Calculated properties

PBEsol run on orthorhombic ZrNbN2 (space group Pmm2), same cell size and shape as TaNbN2 finished: DOS near EF (about ±0.2 eV) = 0.467 states/eV per atom, ⟨vF⟩ = 3.701 10⁵ m/s
PBEsol run on tetragonal Y2PCl3 (space group P4/mmm), (100) biaxial strain, ε = +1.5% (remark: doubtful) finished: DOS near EF (about ±0.2 eV) = 0.242 states/eV per atom
r²SCAN run on CsCl-type NiMn finished: DOS near EF (about ±0.2 eV) = 0.572 states/eV per atom, ⟨vF⟩ = 4.007 10⁵ m/s, spin polarization near the Fermi level = -44.57 %, largest local magnetic moment (spin contribution) = 3.665 Bohr magnetons
PBE run on monoclinic CoPd (space group C2/m), (100) biaxial strain, ε = +0.5% finished: DOS near EF (about ±0.2 eV) = 1.195 states/eV per atom, ⟨vF⟩ = 2.635 10⁵ m/s, spin polarization near the Fermi level = -78.20 %, largest local magnetic moment (spin contribution) = 1.974 Bohr magnetons, E_strain = 0.749 meV atom⁻¹, average in-plane stress (σxx + σyy)/2 (tensile > 0) = 1.631 GPa; vs lab value: unstrained Co0.5Pd0.5 (alloy, Fm-3m): ordered moment 1.97 μB (for Co, magnetic diffuse neutron scattering)
PBEsol run on rhombohedral PbCdTe2 (space group R-3m), (0001) biaxial strain, ε = -0.75% (remark: doubtful) finished: DOS near EF (about ±0.2 eV) = 0.132 states/eV per atom
rev-vdW-DF2 run on orthorhombic MoTa2NbC4 (space group Pmm2), under 5 GPa finished: DOS near EF (about ±0.2 eV) = 0.611 states/eV per atom
optB88-vdW run on monoclinic SbGaSe2Te (space group Cm) finished: DOS near EF (about ±0.2 eV) = 0.145 states/eV per atom
PBE run on monoclinic PdFe (space group C2/m), same cell size and shape as NiFe finished: DOS near EF (about ±0.2 eV) = 0.635 states/eV per atom, ⟨vF⟩ = 3.812 10⁵ m/s, spin polarization near the Fermi level = -40.77 %, largest local magnetic moment (spin contribution) = 2.660 Bohr magnetons; vs lab value: unstrained PdFe (P4/mmm): ordered moment 2.9 μB (for Fe, neutron diffraction)